At the r2SCAN level, ordered Hf0.5Ti0.5Se2 (space group Pmn2_1) shows a volume of 25.4 Å³ per atom.
According to LDA, KSrCO3F (space group P-6m2) (-3% biaxial strain in the (0001) plane) has a volume of 14.1 Å³ per atom. Experiment gives unstrained KSrCO3F (P-6m2) a volume of 16.07 Å³/atom (293 K, diffraction).
At the PBEsol level, CsNa2ScCl6 (cesium sodium scandium chloride) (space group R3) shows a volume of 27.8 Å³ per atom.
At the PET-MAD-S 1.6 (machine-learned potential) level, the Ba-Pt-Zn-Ga compound BaPtZnGa2 (space group I-4m2) shows a volume of 21.7 Å³ per atom.